crystal & space group & system & theory & remark & result & lab value \\
\hline
Ga2AuBi3 & P6/mmm & - & PET-OMAD-S (machine-learned potential) & - & formation enthalpy 0.1 eV atom⁻¹ & - \\
GaAlAsSb & R3m & - & PET-MAD-S 1.6+D3(BJ) (machine-learned potential) & - & bulk modulus K 61 GPa & - \\
ZrTaSiGe & Pmm2 & at 4 GPa & AM05 & - & D(E) averaged from about 0.2 eV below to about 0.2 eV above EF 0.436 states/eV per atom & - \\
ZnIn2S4 & Aem2 & - & LAK & doubtful & hole effective mass (harmonic mean over directions) 0.721 m_0 & - \\
Ti3Cr3Al2C4 & P-3m1 & - & PBEsol & - & mean atomic volume 11 Å³/atom & - \\
Zr4SeTe7 & P3m1 & on the lattice of Mo4SeTe7 & LDA & - & D(E) averaged from about 0.4 eV below to about 0.4 eV above EF 0.871 states/eV per atom & - \\
IrMoO5 & Amm2 & -0.8% biaxial strain in the (001) plane & r2SCAN & - & D(E) averaged from about 0.2 eV below to about 0.2 eV above EF 0.235 states/eV per atom & - \\
AgAuSe & P63/mmc & - & r2SCAN & doubtful: it relaxed to a cell whose proportions differ from the given one's by over 8% & lowest Γ-point phonon frequency excluding acoustic modes (imaginary reported as negative) -36.12 1/cm & - \\
CZTSe & I-42m & -1.6% biaxial strain in the (001) plane & PBEsol & - & energy relative to the unstrained structure 2.770 meV atom⁻¹; avg. in-plane stress (+ = tension) -1.188 GPa & - \\
Cs3Cl2Br & Immm & - & PBEsol & without LO-TO splitting & top zone-centre optical mode 114 1/cm & - \\
zinc silicon arsenide & P4/mmm & - & PBE+SOC & - & calculated bandgap 0.0 eV & ZnSiAs2 (I-42d): band gap 1.7 eV \\
Sn2SSe & R-3m & - & PET-OMat-S (machine-learned potential) & - & mean atomic volume 26 Å³/atom & - \\
IrCo2Ni & P3m1 & +1% uniaxial strain along [1-100] & PBE & - & average transverse strain -0.286 % & - \\
TlGaSeTe & P-6m2 & - & PBE+D3(BJ) & - & formation enthalpy -0.2 eV atom⁻¹ & - \\
RuNi2Si6 & I4/mmm & - & r2SCAN+rVV10 & - & mean atomic volume 14 Å³/atom & - \\
orthorhombic magnesium silicon nitride & Pna21 & -1% biaxial strain in the (010) plane & PBEsol & - & a-axis length 5.223 angstrom; lattice parameter b 6.530 angstrom; cell parameter along the c axis 4.944 angstrom; crystal density 3.167 g/cm^3; mean nearest-neighbour distance 1.822 angstrom; shortest Mg–neighbor distance in the first coordination shell 2.064 angstrom & MgSiN2 (Pna21): a = 5.282, b = 6.459, c = 4.986 Å (293 K, powder XRD, on the paper's own axes); unstrained MgSiN2 (Pna21): density 3.12 g/cm³ (X-ray density, X-ray powder diffraction) \\